Calculated properties

| Compound | Symmetry | Case | Functional | Remark | Result | experiment |
|---|---|---|---|---|---|---|
| rhombohedral strontium lanthanum ruthenium oxide (Sr2LaRuO6) | R-3 | biaxially strained by -1.5% in the (11-20) plane | PBE0@PBE | - | computed VBM–CBM gap 3.01 eV | - |
| rhombohedral Ge3BiGaTe6 | R3m | biaxially strained by -1.2% in the (0001) plane | rev-vdW-DF2 | doubtful: the average over energy may be far from the value at the Fermi level itself, and can even change the other way | mean density of states in a window of roughly ±0.4 eV centred on EF 0.357 states/eV per atom | - |
| rhombohedral graphite (C) | R-3m | +1% biaxial strain in the (0001) plane | r2SCAN+rVV10 | - | lowest zone-center optical phonon frequency (negative if imaginary) 877.0 cm^-1 | - |
| rhombohedral PbZnSSe | R3m | constrained to the CdZnSSe lattice | GLLB-SC | - | electron effective mass 0.42 m₀ | - |
| Ba2ZrTiO6 | P4/mmm | +1.6% uniaxial strain along [110], other dimensions held | PBEsol | - | strain energy 2.956 meV/atom; σ (uniaxial, tension positive) 4.673 GPa | - |
| orthorhombic tantalum niobium vanadium nitride (TaNbV2N4) | Pmm2 | - | r²SCAN | - | computed VBM–CBM gap 0.00 eV | - |
| orthorhombic SiO2 | Ima2 | biaxially strained by +1.5% in the (001) plane | PET-OMat-S (machine-learned potential) | - | volume per atom 19.0 Å³ per atom | unstrained SiO2 (P3121): volume = 12.58 Å³/atom (diffraction) |
| YAu2 | I4/mmm | on the lattice of ScAu2 | PBE | - | mean density of states in a window of roughly ±0.2 eV centred on EF 0.341 states/eV per atom; mean carrier speed at the Fermi energy 6.662 10⁵ m/s | - |
| HfCoGe2Si2 | C2 | at 5 GPa | PET-OMat-S (machine-learned potential) | - | volume per atom 14.8 Å³ per atom | - |
| Ga3Li | Pm-3m | -0.8% biaxial strain in the (111) plane | PET-OMAD-S (machine-learned potential) | without LO-TO splitting | ω_max(Γ) 331 cm^-1 | - |
| platinum selenide (PtSe2) | - | freestanding sheet | PET-MAD-S 1.6 (machine-learned potential) | - | average in-plane Young's modulus of the sheet 64.12 N/m | - |
| orthorhombic GeSi2O6 | C222 | pressure: 3 GPa | PBEsol | - | maximum first-shell Si–neighbour separation r_max 1.613 Å; ΔV/V0 -2.481 % | - |
| monoclinic OsSbS | P21/c | constrained to the FeSbS lattice | HSE06 | - | computed VBM–CBM gap 2.13 eV | unstrained OsSbS (P21/c): band gap = 1.2 eV (powder, 300 K, handbook value) |
| tetragonal thorium gallium hydride (Th2GaH4) | I4/mcm | - | PBEsol | - | enthalpy of formation -0.59 eV per atom | - |
| orthorhombic Cu3AsS4 | Pmn21 | biaxially strained by +1.6% in the (001) plane | LDA | - | volume per atom 17.7 Å³ per atom | unstrained Cu3AsS4 (Pmn21): volume = 18.46 Å³/atom (diffraction) |
| orthorhombic hafnium tin oxide (HfSn3O8) | C222 | biaxially strained by -1.5% in the (001) plane | SevenNet-0+D3(BJ) (machine-learned potential) | - | strain energy 3.022 meV/atom; average in-plane stress (σxx + σyy)/2 (tensile > 0) -2.314 GPa | - |
| rhombohedral GeSi9 | R3m | biaxially strained by +3% in the (0001) plane | LDA | - | lattice parameter along the a axis 3.957 Å; c 46.42 Å; density 2.576 g/cm^3; average nearest-neighbor distance 2.355 Å; shortest Si–neighbor distance in the first coordination shell 2.341 Å; maximum first-shell Si–neighbour separation r_max 2.412 Å | - |
| In2NAs | R3m | - | PET-OMat-S (machine-learned potential) | - | volume per atom 22.3 Å³ per atom | - |
| trigonal WMoS2Se2 | P3m1 | - | optB88-vdW | - | volume per atom 19.7 Å³ per atom | - |
| Mo7CrN8 | P3m1 | +2.4% biaxial strain in the (0001) plane | WC | doubtful: the average over energy may be far from the value at the Fermi level itself, and can even change the other way | mean density of states in a window of roughly ±0.4 eV centred on EF 0.423 states/eV per atom | - |
| hexagonal BaTiO3 | P63/mmc | - | PBEsol | - | computed smallest direct gap 1.841 eV | BaTiO3 (tetragonal, P4mm): smallest direct gap = 3.13 eV (single crystal, 298 K, from k^2 extrapolation, optical absorption edge) |
| In3GaO6 | R3 | +1.2% biaxial strain in the (0001) plane | PBE | - | lattice strain Δd/d0 of the (0001) planes -1.070 % | - |
| tetragonal hafnium vanadium titanium oxide (HfVTi2O8) | P422 | constrained to the HfZrTi2O8 lattice | PBE | - | average nearest-neighbor distance 1.948 Å; mean distance between the vanadium site and the 8 closest atoms 2.166 Å | - |
| tetragonal titanium niobium nitride (TiNbN2) | P4/mmm | +0.5% uniaxial deformation along [110] | rev-vdW-DF2 | - | volume per atom 10.3 Å³ per atom | - |